r2SCAN meta-GGA predicts that monoclinic Be2Si2As3P in C2 has a mean atomic volume of 18 Å^3/atom.
DFT (PBEsol) predicts that MnCo2Sn in Fm-3m (+1.5% biaxial strain in the (001) plane) has a mean atomic volume of 13 Å^3/atom. Experiment gives unstrained MnCo2Sn (Fm-3m) a volume of 13.57 Å³/atom (diffraction).
DFT (PBEsol) predicts that monoclinic Cu2CdSiS2Te2 in C2 (under uniaxial strain of +1% in the [001] direction) has a mean atomic volume of 23 Å^3/atom.
BEEF-vdW gives ilmenite-type MgTiO3 ((11-20)-plane biaxial strain: +3%) a mean atomic volume of 11 Å^3/atom. Experiment gives unstrained MgTiO3 (R-3) a volume of 10.26 Å³/atom (diffraction).
HSE06 hybrid DFT gives monoclinic Li2MgTiSe4 in P2/m a mean atomic volume of 19 Å^3/atom.
SevenNet-l3i5 (machine-learned potential) predicts that Mn3Pt in Pm-3m has a mean atomic volume of 12 Å^3/atom.
r2SCAN meta-GGA gives BaFeZnF6 in P312 a mean atomic volume of 16 Å^3/atom.
r2SCAN meta-GGA gives tetragonal SrCu2Te2 in I4/mmm (under uniaxial strain of +2.4% in the [100] direction) a mean atomic volume of 25 Å^3/atom.
GFN1-xTB (tight binding) gives InGa3Al2P6 in Pmm2 a mean atomic volume of 23 Å^3/atom.
DFT (PBEsol) gives rhombohedral Ge3C in R-3m a mean atomic volume of 17 Å^3/atom.
SOGGA11 gives monoclinic Sc6AsPS4 in C2/m a mean atomic volume of 19 Å^3/atom.
r2SCAN meta-GGA gives tetragonal GaAlBi2 in I-42d a mean atomic volume of 32 Å^3/atom.
PET-MAD-S 1.6 (machine-learned potential) predicts that Ta2Nb7 in C2/m (+1% biaxial strain in the (100) plane) has a mean atomic volume of 18 Å^3/atom.
rVV10 predicts that tetragonal Ba2TlSbO6 in I4/m has a mean atomic volume of 16 Å^3/atom.
MS-B86bl predicts that cubic TiNbCr4 in F-43m has a mean atomic volume of 13 Å^3/atom.
DFT-LDA gives Hg3ZnSTe3 in R3m (+2.4% biaxial strain in the (11-20) plane) a mean atomic volume of 30 Å^3/atom.
rigid-ion Morse (force field) gives orthorhombic SrCa2MgO4 in Cmmm a mean atomic volume of 13 Å^3/atom.
PET-MAD-S 1.6 (machine-learned potential) predicts that tetragonal Cs2SrSnTe4 in I-42m has a mean atomic volume of 43 Å^3/atom.
rev-vdW-DF2 predicts that rhombohedral ZnTe in R-3m has a mean atomic volume of 28 Å^3/atom. Experimentally, ZnTe (F-43m) has a volume of 28.22 Å³/atom (diffraction).
PET-OMat-S (machine-learned potential) predicts that orthorhombic CdSiPBi in I212121 (under uniaxial strain of +2.4% in the [010] direction) has a mean atomic volume of 28 Å^3/atom.
DFT (PBEsol) gives orthorhombic LaInSi in Pmmm a mean atomic volume of 24 Å^3/atom.
DFT (PBEsol) gives rhombohedral In3Ga3Al2As8 in R3m a mean atomic volume of 25 Å^3/atom.
N12 gives Cs4Ag2TaNbSe8 in F222 a mean atomic volume of 36 Å^3/atom.
DFT (PBEsol) gives Cd3ZnS4 in Pmm2 a mean atomic volume of 23 Å^3/atom.
r2SCAN meta-GGA predicts that In2Al2PAs3 in P-4m2 (+2% biaxial strain in the (110) plane) has a mean atomic volume of 25 Å^3/atom.
r2SCAN meta-GGA predicts that rhombohedral Mg2HgZn2Te5 in R3m (at a pressure of 1 GPa) has a mean atomic volume of 31 Å^3/atom.
HSE06 hybrid DFT gives orthorhombic NiPtCuAl in Pmmm a mean atomic volume of 13 Å^3/atom.
r2SCAN+SOC gives monoclinic Cu2HgSnS3Te in Cm a mean atomic volume of 23 Å^3/atom.
HSE12s predicts that orthorhombic Ba2Br5 in Ibam ((001)-plane biaxial strain: -1.5%) has a mean atomic volume of 32 Å^3/atom.
r2SCAN meta-GGA predicts that rhombohedral MgZn4Se3Te2 in R3m has a mean atomic volume of 26 Å^3/atom.
r2SCAN meta-GGA predicts that Ag4SnSb in C2/m has a mean atomic volume of 21 Å^3/atom.
MACE-MPA-0 (machine-learned potential) gives CaCo2SiSn in I4mm a mean atomic volume of 17 Å^3/atom.